Calculated properties

PBEsol run on PbSi4C5 [Cm] finished: volume per atom = 11.6 Å3/atom
PET-OMat-S (machine-learned potential) run on rhombohedral CsSe2Sm [R-3m] finished: volume per atom = 34.5 Å3/atom
PBEsol run on rhombohedral AgCu2Sc4Zn [R-3m] finished: volume per atom = 17.6 Å3/atom
PBEsol run on tetragonal As2GeMg [I-42d], at 2 GPa finished: volume per atom = 23.8 Å3/atom
rVV10 run on orthorhombic C5H12Cl2N2Pd [P212121] (remark: doubtful: the cell isn't fully relaxed) finished: volume per atom = 9.8 Å3/atom [experiment: volume = 10.13 Å³/atom (150 K, diffraction)]
r²SCAN run on orthorhombic CuIrMoW [Pmm2], at 20 GPa finished: volume per atom = 13.5 Å3/atom
r²SCAN run on monoclinic AgCuP2Rb4 [C2/m], ordered C2/m structure with 33% unlike-atom pairs finished: volume per atom = 30.3 Å3/atom
PBEsol run on Cd2SnSe3S [Cm], +1.2% uniaxial strain along [001] finished: volume per atom = 28.1 Å3/atom
SevenNet-l3i5 (machine-learned potential) run on orthorhombic ordered Sn0.25Ge0.75Se0.75Te0.25 [Amm2], ε_biax = -1% in the (100) plane finished: volume per atom = 25.6 Å3/atom
vdW-DF2 run on ScInS2 [R3m], at 2 GPa finished: volume per atom = 24.0 Å3/atom
CHGNet 0.3.0+D3(BJ) (machine-learned potential) run on C14H4S12 [P-1] (remark: doubtful: it relaxed to a cell whose proportions differ from the given one's by over 8%) finished: volume per atom = 15.8 Å3/atom [experiment: volume = 15.67 Å³/atom (292 K, diffraction)]
r²SCAN run on rhombohedral Ni3PdSc4 [R-3m] finished: volume per atom = 16.2 Å3/atom